When a (100) slab of Co₂Ni₈Zn (C2/m) (t_film = 6.1 Å) is calculated with PBEsol+SOC, the calculated bandgap is 0.00 eV. We ran r²SCAN on PbZrO₃ (R3̄c) and found that its formation enthalpy is -2.75 eV per atom. We ran HISS+SOC on the (001) surface of BiAlO3 (Pcca) (9.8 Å film) (remark: doubtful: it includes the strain energy of another functional's geometry) and found that its surface formation energy is 1.82 J/m^2. When a (110) slab of TiO₂-II (t_film = 7.0 Å) is calculated with SevenNet-l3i5+D3(BJ) (machine-learned potential), the surface formation energy is 1.14 J/m^2. When TiO2 (rutile, P42/mnm) is measured, the mean surface energy is 2.2 J/m² (surface enthalpy). When a sheet of Hf2Zr2S5Te3 (Pm) (2 layers) is calculated with rVV10 (remark: doubtful), the vacuum work function is 5.18 eV. When a (010) slab of CsBr₃ (Pnma) (t_film = 13.1 Å) is calculated with r²SCAN, the mean nearest-neighbour distance is 2.818 Å, the distance between the top and bottom atomic planes of the slab is 10.12 Å and the shortest nearest-neighbor distance is 2.504 Å. When Mn2CoAl (F-43m) is calculated with PBEsol+DMFT, the largest long-lived d-shell local moment in the paramagnetic state is 3.173 Bohr magnetons and the largest instantaneous d-shell magnetic moment is 3.426 Bohr magnetons. We ran WC on Cs6KNaS4 (I-42m) and found that its hole eff. mass (directional harmonic avg.) is 1.918 mₑ. When V_{At}⁰ (next to 1 Mg and 2 Sn) in a sheet of MgSnAt₄ (cell size N_atoms = 36) is calculated with GGA-PBEsol, the E_vac − E_CBM is 3.96 eV. When a (112̄0) slab of In₃Se (R3̄m) (t_film = 7.8 Å) is calculated with GGA-PBEsol (remark: doubtful), the density of electronic states g(E) within roughly 0.2 eV on either side of the Fermi level is 0.380 states/eV per atom. We ran EV93 on Se_{S} (site 10 of 10) in Ta₂W₃S₁₀ (P1) (site fraction 1/20) and found that its density of electronic states g(E) within roughly 0.4 eV on either side of the Fermi level is 0.316 states/eV per atom. When the (101) surface of VRu3Ge2 (P4/mmm) (8.5 Å film) is calculated with GGA-PBEsol, the magnetization M is 0.00 μB per atom. We ran GGA-PBEsol on a neutral Y vacancy in YRh2GaSi (P4/nmm) (30-atom cell) and found that its density of electronic states g(E) within roughly 0.4 eV on either side of the Fermi level is 0.495 states/eV per atom. When a (111) slab of CuSn₂ (Fm3̄m) (t_film = 14.8 Å) is calculated with GGA-PBEsol (remark: doubtful), the density of electronic states g(E) within roughly 0.2 eV on either side of the Fermi level is 0.473 states/eV per atom. We ran vdW-DF-cx on the (11-20) surface of CoPt2Ni (R-3m) (6.7 Å film) (remark: doubtful: it includes the strain energy of another functional's geometry) and found that its surface formation energy is 2.72 J/m^2. We ran GGA-PBEsol on a (101̄0) slab of NbNi₂ (P6₃/mmc) (t_film = 4.1 Å) and found that its surface formation energy is 2.59 J/m^2. When ZnCdHgS₃ (Cc) is calculated with GGA-PBEsol, the electron effective mass m* is 0.09 mₑ. When LaPd2GeSb (P4/nmm) is calculated with HSE, the calculated bandgap is 0.00 eV. We ran GGA-PBEsol on Ta₄Mn (I4/m) and found that its elastic stiffness coefficient c33 is 324.7 GPa, its elastic stiffness coefficient c44 is 65.84 GPa, its Poisson's ratio from the Hill-averaged bulk and shear moduli is 0.366, its polycrystalline longitudinal elastic wave velocity vl is 4.402 km/s, its polycrystalline transverse sound velocity is 2.021 km/s and its elastic-constant Debye temperature TD is 267.9 K. When CaMgTi₂O₆ (Pmn2₁) is calculated with HSE, the theoretical density is 4.065 g/cm3, the mean nearest-neighbour distance is 1.979 Å, the lattice parameter along the a axis is 7.474 Å, the unit-cell edge length b is 5.380 Å, the unit-cell parameter c is 5.204 Å and the average nearest-neighbor distance around Ca (CN = 8) is 2.460 Å. When NaCd₄As₃ (R3̄m) is calculated with r²SCAN, the atomic volume is 24.6 Å^3/atom. In experiments on it, the volume is 24.12 Å³/atom (200 K, diffraction). When NaAlP₂Se₆ (C2) is calculated with r2SCAN+rVV10, the atomic volume is 24.3 Å^3/atom. We ran HSE on a (100) film of W3Al8 (about 13 Å thick ({320} on the underlying tetragonal axes), with Cu for the outermost Al) and found that its vacuum work function is 4.34 eV. We ran PET-OMat-S (machine-learned potential) on V_{C}⁰ (site 3 of 4) in ordered Ta₀.₅Nb₀.₅C (P2/m) (24-atom supercell, referenced to the pure elements) and found that its E_form is 0.15 eV.